Computed values

ordered Ge<sub>1.5</sub>Si<sub>1.5</sub>N<sub>4</sub> in Pm, substitutional selenium on the nitrogen site (SeN) (site 6 of 8), 1 out of 16 by RPBE+D3 -> theoretical widest band gap in the vicinity of the Fermi level 1.410 eV, theoretical electronic gap between occupied and empty levels 0.018 eV
HfSnGe<sub>2</sub>O<sub>8</sub> in I-4, neutral antisite tin on the germanium sublattice (SnGe) (site 1 of 2), 24-atom supercell by PBE -> mean outward relaxation of the nearest neighbours around the defect 0.173 angstrom, largest displacement of a host atom 0.180 angstrom
hP12-WB<sub>2</sub> in P6<sub>3</sub>/mmc, neutral missing boron atom (VB) (site 2 of 3), 48-atom supercell by PBEsol -> mean outward relaxation of the nearest neighbours around the defect -0.061 angstrom, largest displacement of a host atom 0.061 angstrom
ZrSn<sub>3</sub>C<sub>4</sub> in P-43m by PBEsol -> CBM effective mass 0.39 m₀
TiSi, (010) slab, ~7 Å thick by r2SCAN -> work function 3.96 eV
CaMgC4 in Cm, (010) surface, 3.7 Å film by PBEsol+D3 -> electron affinity 3.59 eV
CaPd<sub>3</sub>O<sub>4</sub> in Pm-3n, neutral missing oxygen atom (VO), 32-atom supercell by RPBE -> near-Fermi-level density of states (DOS, window half-width ≈ 0.4 eV) 0.282 states/eV per atom
NbWS<sub>2</sub>Se<sub>2</sub> in P-6m2, substitutional bismuth on the niobium site (BiNb), 1 out of 4 by PBE+D3(BJ) -> a 3.302 angstrom, lattice parameter c 12.62 angstrom, mean dopant–neighbour distance over the 6 closest atoms 2.809 angstrom, relative change in volume per atom 3.445 %
LiMoO<sub>3</sub> in R-3c by PBEsol -> calculated density 4.877 g/cc, mean nearest-neighbor separation 1.957 angstrom, a 5.154 angstrom, lattice parameter c 13.40 angstrom, average distance between Li and its 12 nearest neighbours 2.657 angstrom
InGaS<sub>3</sub> in R3c by HSE06 (remark: doubtful: the step to a band edge, which was taken from another method's bands, may not hold here) -> theoretical direct band gap 1.246 eV [measured: InGaS3 (P61): band gap = 2.73 eV (imaging spectroscopic ellipsometry)]
Bi2Sb6SeSTe10 in Pm by PBE+D3(BJ) -> average distance between Se and its 6 nearest neighbours 3.021 angstrom, average distance between S and its 6 nearest neighbours 2.973 angstrom
layered Li<sub>2</sub>MnO<sub>3</sub> in C2/m by LDA+U -> highest spin moment of any atom 2.963 Bohr magnetons [measured: ordered moment = 2.296 μB (single crystal, for Mn, 10 K, single-crystal neutron diffraction)]
Ga2AlP3 in P3m1, S substituting for P (site 3 of 6), 5.56% S by PBEsol -> a 3.844 angstrom, lattice parameter c 18.96 angstrom, mean dopant–neighbour distance over the 4 closest atoms 2.423 angstrom, relative change in volume per atom 0.065 %
InCu<sub>2</sub>Sb in P-6m2 by AM05 -> cell volume per atom 18.6 Å³ per atom
SrAgNiAs<sub>2</sub> in I-4m2, (100) face, film thickness 8.5 Å by r2SCAN -> near-Fermi-level density of states (DOS, window half-width ≈ 0.2 eV) 0.494 states/eV per atom
alpha-SnO in P4/nmm, 2D slab, layer number N = 1 by rev-vdW-DF2 -> cleavage energy 0.41 J m⁻²
Cr in Im-3m, (001) face, film thickness 9.9 Å by MEAM (force field) -> surface energy γ 2.36 J m⁻² [measured: Cr (Im-3m): mean surface energy = 2.3 J/m² (solid at melting point)]
rhombohedral In<sub>2</sub>O<sub>3</sub>, (0001) face, film thickness 14.6 Å by PBEsol -> mean nearest-neighbor separation 2.098 angstrom, slab thickness between the outermost nuclei 12.34 angstrom, minimum distance between any two atoms 1.993 angstrom
TaWGe2Si2 in Amm2 by MACE-MPA-0 (machine-learned potential) -> E<sub>f</sub> -0.20 eV atom⁻¹
ordered GeS<sub>0.5</sub>Se<sub>0.5</sub> in P2<sub>1</sub>/m, 2D slab, 2-layer slab by WC -> CBM effective mass 0.23 m₀
ordered Zr<sub>0.5</sub>Ti<sub>1.5</sub>SO<sub>3</sub> in C2/m by MACE-MPA-0+D3(BJ) (machine-learned potential) -> E<sub>f</sub> -2.64 eV atom⁻¹
wurtzite InSb in P6<sub>3</sub>mc, (11-20) face, film thickness 6.8 Å by LDA -> surface energy γ 0.49 J m⁻²
ordered InSe<sub>0.25</sub>S<sub>0.75</sub> in Pm-3m by LDA -> compression modulus 69 GPa
ordered ZnS<sub>0.75</sub>Se<sub>0.25</sub> in Cm, (010) face, film thickness 3.9 Å by MACE-MPA-0 (machine-learned potential) -> surface energy γ 0.30 J m⁻²
MgLaAuAl in F-43m, neutral antisite lanthanum on the aluminum sublattice (LaAl), 32-atom simulation cell, with respect to the elemental phases by MACE-MPA-0 (machine-learned potential) -> ΔE<sub>f</sub> 1.06 eV
In<sub>3</sub>PAsSb in Imm2, neutral missing phosphorus atom (VP), 30-atom simulation cell, with respect to the elemental phases by r2SCAN -> ΔE<sub>f</sub> 2.76 eV
Nb<sub>2</sub>O<sub>5</sub> in Pmmn, (010) face, film thickness 19.3 Å by PET-OMat-S (machine-learned potential) -> surface energy γ 0.59 J m⁻²
Mg3Sb2 in P-3m1, neutral Mg vacancy (7-fold site), under -1.5% of biaxial strain in the (0001) plane, 45-atom cell by PBEsol -> mean outward relaxation of the nearest neighbours around the defect -0.151 angstrom, largest displacement of a host atom 0.343 angstrom
MgZnO2 in R-3m, N substituting for O (next to 3 Mg and 3 Zn), 1 in 16 by HSE06 (remark: doubtful) -> total spin magnetic moment of the cell 1 Bohr magnetons
L10 NiFe, (110) face, film thickness 8.7 Å by LDA -> work function 4.97 eV
zinc-blende Si<sub>0.5</sub>Ge<sub>0.5</sub> by PW91 -> cell volume per atom 22.5 Å³ per atom
PdAuIn<sub>4</sub>Sb<sub>4</sub> in C222 by PBEsol -> cell volume per atom 24.3 Å³ per atom